First-principles data

A-type Gd2O3 by r2SCAN → shear modulus μ 50 GPa, elastic modulus (E) 135 GPa [expt.: Gd2O3 (C2/m): shear modulus 58.8 GPa (polycrystal, room-temperature moduli extrapolated linearly to zero porosity), Young's modulus 157 GPa (powder, sonic resonance)]
Fe1 Gd1 O1 P1 [P4/nmm, tetragonal] by r2SCAN → shear modulus μ 54 GPa, elastic modulus (E) 136 GPa
N6 Th1 W2 Y1 [Imm2, orthorhombic] by r2SCAN → shear modulus μ 124 GPa, elastic modulus (E) 324 GPa
Al1 Be4 Fe1 [F-43m, cubic] by PBE → shear modulus μ 133 GPa, elastic modulus (E) 309 GPa
cubic CsSnBr3 [Pm-3m, cubic] by r2SCAN → shear modulus μ 10 GPa, elastic modulus (E) 26 GPa
B1 Ni2 Zn1 [Amm2, orthorhombic] by r2SCAN → shear modulus μ 69 GPa, elastic modulus (E) 185 GPa
B2 Cr2 V1 [Cmmm, orthorhombic] by r2SCAN → shear modulus μ 227 GPa, elastic modulus (E) 546 GPa
Ti2CO [R-3m] by r2SCAN → shear modulus μ 145.2 GPa, elastic modulus (E) 362 GPa